Simulation summary

When an atomically thin sheet of GeTaVS6 is calculated with LDA, the ⟨dNN⟩ is 2.362 Å, the thickness t measured between outermost atomic centres is 2.746 Å, the unit-cell parameter a is 5.893 Å and the average distance from the Ge site to its 6 nearest neighbors is 2.420 Å.
When ordered GeSe0.375Te0.625 in Cm (+3% isotropic strain within the (001) plane) is calculated with PBEsol, the strain energy is 9.259 meV atom⁻¹ and the mean in-plane normal stress in the tension-positive convention is 2.037 GPa.
We ran PBE on AuAl2 in I4/mcm and found that its electronic density of states near the Fermi level (within about 0.2 eV) is 0.349 states/eV per atom.
When MgZn2O3 in C2/m (+1.6% uniaxial strain along [100], other dimensions held) is calculated with LDA, the harmonic mean of the directional hole effective masses is 1.202 m0, the strain energy is 2.329 meV atom⁻¹ and the uniaxial stress (tension positive) is 4.887 GPa.
We ran PBE on Pb6Se5Te in P3m1 and found that its heat of formation is -0.47 eV per atom.
When GeSi2 in I4/mmm is calculated with LDA, the calculated band gap is 0.00 eV.
We ran PBE+D3(BJ) on NbW3Se8 in Pmm2 (-1% uniaxial strain along [100]) and found that its electronic density of states near the Fermi level (within about 0.4 eV) is 0.270 states/eV per atom, its strain energy is 1.231 meV atom⁻¹ and its uniaxial stress (tension positive) is -1.875 GPa.
When PtTiHfSe6 in P3m1 is calculated with vdW-DF (remark: doubtful: it includes the strain energy of another functional's geometry), the heat of formation is -0.88 eV per atom.
When Pd2TaHfSi4 in Pm ((100) in-plane biaxial strain of +2%, no out-of-plane cell relaxation) is calculated with TPSS, the electronic density of states near the Fermi level (within about 0.2 eV) is 0.317 states/eV per atom.
We ran PBEsol on HgMg5S3Te3 in P3m1 and found that its heat of formation is -0.87 eV per atom.
When rock-salt ZnO in Fm-3m is calculated with SevenNet-l3i5 (machine-learned potential), the ω_max(Γ) of the simulation cell is 464.4 cm⁻¹.
When Sc3In2N5 in I4/mmm is calculated with PBEsol, the Hill shear modulus is 129.4 GPa, the Young's modulus E in the Hill approximation is 318.9 GPa, the elastic tensor component C11 is 388.9 GPa, the elastic tensor component C12 is 83.69 GPa and the elastic tensor component C13 is 126.3 GPa.
When BiNaS2 in R-3m is calculated with vdW-DF-cx, the volume is 24.0 Å³ per atom.
We ran HSE06@PBE on MgZnO2 in P3m1 (+1% uniaxial strain along [0001]) and found that its calculated Eg^dir is 3.368 eV. In the lab, MgZnO2 (alloy, P63mc) shows a band gap of 4.5 eV (film).
When NiFe2MnB2 in Cmm2 is calculated with PBEsol, the electronic density of states near the Fermi level (within about 0.4 eV) is 0.869 states/eV per atom, the spin polarization around the Fermi energy is 0.45 % and the largest local spin magnetic moment μ_spin is 1.615 μB.
We ran PET-OMat-S (machine-learned potential) on PtHfSi2 in Pmn21 (+3% isotropic strain within the (100) plane) and found that its volume is 16.1 Å³ per atom.
We ran PBE+D3(BJ) on MoSnS2Se2 in P3m1 (-1.6% isotropic strain within the (0001) plane) and found that its calculated band gap is 0.00 eV.
We ran PBE on PtGe in F-43m and found that its density is 9.982 g/cm^3, its ⟨dNN⟩ is 2.436 Å, its unit-cell parameter a is 5.627 Å and its average distance from the Pt site to its 4 nearest neighbors is 2.436 Å.
When ordered Ge0.5Si0.5O2 in Cmmm is calculated with PET-MAD-S 1.6 (machine-learned potential), the frequency of the lowest Γ-point optical mode (negative values denote imaginary frequencies) is 199.6 cm⁻¹.
When Ge3Si in P-6m2 (+3% uniaxial strain along [0001], other dimensions held) is calculated with Tersoff (force field), the frequency of the lowest Γ-point optical mode (negative values denote imaginary frequencies) is 79.54 cm⁻¹.
We ran PBE on SnZnTa2 in Pmmm (+0.8% isotropic strain within the (001) plane) and found that its unit-cell parameter a is 2.939 Å, its lattice parameter b is 4.360 Å, its length of lattice vector c is 5.741 Å, its density is 12.32 g/cm^3, its ⟨dNN⟩ is 2.824 Å and its shortest bond length from Ta to its first coordination sphere is 2.777 Å.
When Ag2In2GeS6 in Cc is calculated with HSEsol, the calculated band gap is 1.85 eV. In the lab, Ag2In2GeS6 (Cc) shows an optical gap of 1.96 eV (single crystal, 300 K, at fixed absorption level 300 cm-1, optical transmission).
When TaNb3N4 in Fmm2 is calculated with MACE-MPA-0 (machine-learned potential), the volume is 10.9 Å³ per atom.
We ran HSE06 on Zr4S2Se3Te3 in P3m1 and found that its calculated band gap is 0.00 eV.
We ran r2SCAN on ZrSi2N4 in R3m (+2.4% biaxial strain in the (0001) plane) and found that its relative permittivity εr (electronic contribution, averaged over directions) is 6.848, its long-wavelength index of refraction (isotropic average) is 2.617 and its linear birefringence (e-ray index minus o-ray index) is 0.102.
We ran r2SCAN on BaSi in Cmcm and found that its electronic density of states near the Fermi level (within about 0.2 eV) is 0.247 states/eV per atom.
When EuMg2Sb2 in P-3m1 is calculated with r2SCAN, the largest local spin magnetic moment μ_spin is 6.575 μB.
We ran optB88-vdW on ZnSnAs2 in P-4m2 (remark: without LO-TO splitting) and found that its highest-frequency Γ mode without LO–TO splitting is 230 cm⁻¹.
When Al2Ga2SbAs3 in P-4m2 is calculated with SCAN, the electron effective mass is 0.09 m0.
We ran PET-MAD-S 1.6 (machine-learned potential) on Rh2Ir in P-3m1 (-1.6% isotropic strain within the (0001) plane) and found that its strain energy is 13.79 meV atom⁻¹ and its mean in-plane normal stress in the tension-positive convention is -10.33 GPa.
We ran revPBE+D3(BJ) on Ga4SeS3 in P3m1 and found that its volume is 21.9 Å³ per atom.
When FeZr2 in I4/mcm ([100] axis strained uniaxially by +0.5%) is calculated with PET-OMat-S (machine-learned potential), the frequency of the lowest Γ-point optical mode (negative values denote imaginary frequencies) is 83.50 cm⁻¹.